- LiLa4CuO8 (Cmmm), +1.6% uniaxial strain along [100]: PET-MAD-S 1.6 (machine-learned potential) mean atomic volume 13.0 Å³ per atom [expt.: unstrained LiLa4CuO8 (Cmmm): volume = 12.96 Å³/atom (diffraction)]
- tungsten molybdenum oxide (WMoO6) (Pm, No. 6), (001) in-plane biaxial strain of +3.6%, no out-of-plane cell relaxation: optB88-vdW (remark: doubtful) average electron effective mass 1.28 m₀
- Mo2SeTe3 (P3m1, No. 156), +2% [0001] uniaxial strain: vdW-DF2 calculated energy gap 0.55 eV
- AuGaTe2 (I4/mcm): rev-vdW-DF2 average DOS within approximately ±0.4 eV of the Fermi level 0.282 states/eV per atom
- AlB5N6 (P-62m), +3% uniaxial strain along [1-100]: DFT (LDA) mean atomic volume 9.4 Å³ per atom
- AlB3N4 (P-6m2): PBE+D3(BJ) (remark: doubtful) ΔE_f -0.54 eV atom⁻¹
- magnesium zinc oxide (MgZnO2) (R3m, No. 160): GW (G0W0@PBE) calculated energy gap 3.27 eV [expt.: Mg0.5Zn0.5O (alloy): band gap = 4.5 eV (film, metastable solid solution)]
- CsCl-type PdIn, at p = 10 GPa: DFT-PBEsol mean atomic volume 16.1 Å³ per atom
- Ba2SnTi3O9 (P4/mmm): MACE-MPA-0+D3(BJ) (machine-learned potential) ΔE_f -3.02 eV atom⁻¹
- MnFePt2 (I-4m2): DFT-PBEsol average DOS within approximately ±0.2 eV of the Fermi level 0.756 states/eV per atom, avg. Fermi velocity v_F 3.078 10⁵ m/s, spin polarization near E_F 56.00 %, largest single-site spin moment (m_max) 3.339 μB
- nickel niobium sulfide (NiNbS4) (P-6m2, No. 187), (0001) in-plane biaxial strain of +2.4%, no out-of-plane cell relaxation: PBE+D3(BJ) average DOS within approximately ±0.2 eV of the Fermi level 0.537 states/eV per atom, energy difference ΔE with respect to the unstrained lattice 12.50 meV/atom, half-trace of the in-plane stress tensor (compression negative) 4.804 GPa
- YAg2AlH8 (I-4): PET-MAD-S 1.6 (machine-learned potential) ΔE_f -0.03 eV atom⁻¹